DFT results

According to rVV10, SiGe (P63/mmc) (remark: doubtful: it includes the strain energy of another functional's geometry) has an energy relative to the P63mc phase of 385.4 meV/atom. According to DFT (PBEsol), Hf2NbMoN4 (P-6m2) (+0.5% biaxial strain parallel to (0001)) has an a of 3.014 angstrom, a unit-cell parameter c of 10.95 angstrom, a ρ of 11.61 g/cc, a mean distance to the closest neighbouring atom of 2.199 angstrom, a min. Nb–1NN distance of 2.194 angstrom and a largest Nb–ligand distance in the first coordination shell of 2.194 angstrom. At the DFT (PBEsol) level, ordered NaCl0.8Br0.2 (R-3m) (+1.2% biaxial strain parallel to (11-20)) shows an energy relative to the unstrained structure of 0.928 meV/atom and an average in-plane stress (tensile positive) of 0.541 GPa. According to DFT (PBE), TaMoC2 (P4/mmm) (-1% uniaxial strain along [110]) has a theoretical band gap Eg of 0.00 eV. At the PET-OMat-S (machine-learned potential) level, MnCoNi2 (Pmm2) (-3% biaxial strain parallel to (001)) shows an energy relative to the unstrained structure of 13.88 meV/atom and an average in-plane stress (tensile positive) of -7.372 GPa. According to DFT (PBEsol), ScPb2NbO6 (Pmm2) has a lowest Γ-point phonon frequency excluding acoustic modes (imaginary reported as negative) of -105.5 cm^-1. At the DFT (PBEsol) level, ordered Hg0.5Zn0.5S (R3m) (ε_biax = -2.4% in the (11-20) plane, all other strains zero) shows a mean distance to the closest neighbouring atom of 2.337 angstrom, a min. Zn–1NN distance of 2.272 angstrom and a largest Zn–ligand distance in the first coordination shell of 2.347 angstrom. According to DFT (PBEsol), InScO3 (R32) (strained +1.5% in shear between [1-100] and [0001]) has an electron effective mass of 0.34 m₀. According to DFT (PBEsol), ordered In0.75Ga0.25N (Cm) has a N-site bond length averaged over the 4 nearest neighbours of 2.109 angstrom. According to optB88-vdW, ordered VSe0.25Te1.75 (P3m1) (constrained to the Mo4SeTe7 lattice) has a density of electronic states g(E) within roughly 0.4 eV on either side of the Fermi level of 0.513 states/eV per atom, a spin polarisation near the Fermi level of -13.50 % and a maximum local spin moment of 1.125 μB. According to DFT (LDA), a 2D sheet of PbSe (lead monoselenide) has an ionisation energy of 4.50 eV. In the lab, LiNbO3 (R-3) shows a volume of 11.26 Å³/atom (diffraction). At the SevenNet-0 (machine-learned potential) level, ilmenite-type lithium metaniobate (R-3) shows an average volume per atom of 11.7 Å^3/atom. At the r2SCAN+rVV10 level, In3PAs2 (I-4m2) shows a lowest Γ-point phonon frequency excluding acoustic modes (imaginary reported as negative) of 51.26 cm^-1. In experiments on CrSb (P63/mmc), the formation enthalpy is -5.999 kJ/mol (powder, 298 K, high-temperature direct synthesis calorimetry). At the AM05 level, NiAs-type chromium monoantimonide (starting from the P63/mmc structure) (remark: doubtful: it includes the strain energy of another functional's geometry) shows an E_form of 0.24 eV atom⁻¹. At the DFT (PBEsol) level, Mo3Re7 (P3m1) (at 7.5 GPa) shows an average volume per atom of 14.6 Å^3/atom. At the DFT (r2SCAN) level, delafossite copper aluminum dioxide (R-3m) shows a theoretical minimum vertical band gap of 2.869 eV.